SnZnSe2 (space group P3m1), at 2 GPa by LC-ωPBE -> computed band gap 4.4 eV
Zr3NiO (space group Cmcm), +1.5% biaxial strain in the (010) plane by DFT (r2SCAN) -> unit-cell parameter a 3.385 angstrom, b 10.82 angstrom, lattice constant c 8.921 angstrom, volumetric mass density 7.084 g cm⁻³, mean NN distance 2.379 angstrom, min. Ni–1NN distance 2.662 angstrom
orthorhombic Hf₄ZrSnN₈ (space group Amm2), uniaxially strained by -2.4% along [010] by SevenNet-l3i5 (machine-learned potential) -> cell volume per atom 12 A^3/atom
CaSc2FeSe6 (space group R-3) by DFT (r2SCAN) -> volumetric mass density 4.443 g cm⁻³, mean NN distance 2.627 angstrom, unit-cell parameter a 6.871 angstrom, lattice constant c 18.09 angstrom, ⟨dNN⟩ (Se site, 4-fold coordination) 2.722 angstrom
trigonal GeF₂O₃S₂ (space group P3₁21) by r2SCAN+D3(BJ) -> hole effective mass mh* harmonically averaged over directions 1.402 m_e
monoclinic CrTeBr (space group C2/m) by DFT (LDA) (remark: doubtful: the gap is so narrow that the bands may be inverted) -> hole effective mass mh* harmonically averaged over directions 0.575 m_e
monoclinic ZrGa₂F₈ (space group C2/m) by mBEEF -> computed minimum vertical band gap 4.459 eV
orthorhombic RbMgInTe₂ (space group Cmme) by DFT (LDA) -> electronic DOS in a window of about ±0.2 eV centered on the Fermi energy 0.193 states/eV per atom
rhombohedral LiYTi₂O₆ (space group R3), uniaxially strained by -0.5% along [11-20] by hybrid DFT (HSE06) -> unit-cell parameter a 5.279 angstrom, lattice constant c 13.52 angstrom, volumetric mass density 4.408 g cm⁻³, mean NN distance 1.923 angstrom, min. Y–1NN distance 2.213 angstrom, maximum distance from Y to its first-shell neighbors 2.364 angstrom
Ta3TiC2Ge2 (space group P3m1) by DFT (r2SCAN) -> computed band gap 0.0 eV
orthorhombic MgZn₄O₅ (space group Immm) by hybrid DFT (HSE06) -> computed minimum vertical band gap 3.087 eV [experiment: Zn0.8Mg0.2O (alloy, Fm-3m): smallest direct gap = 4.73 eV (film, abstract says band gap)]
C2H8Cl2N4Se2Zn (space group P-1) by rVV10 (remark: without LO-TO splitting) -> maximum zone-center phonon frequency (no LO-TO splitting) 3553 1/cm
monoclinic RhCuF₆ (space group C2/m), ordering with C2/m symmetry, 100% of pairs unlike by hybrid DFT (HSE06) -> largest atomic spin magnetic moment 0.852 Bohr magnetons
orthorhombic ZrFeOs₂B₂ (space group Cmmm), FM configuration by DFT-PBEsol -> cell volume per atom 12 A^3/atom
In5Br4I (space group C2/m), +1.2% shear strain between [001] and [010] by hybrid DFT (HSE06) -> computed band gap 1.8 eV
hexagonal Ca₂Ag (space group P-62m) by DFT (r2SCAN) -> formation energy per atom -0.2 eV per atom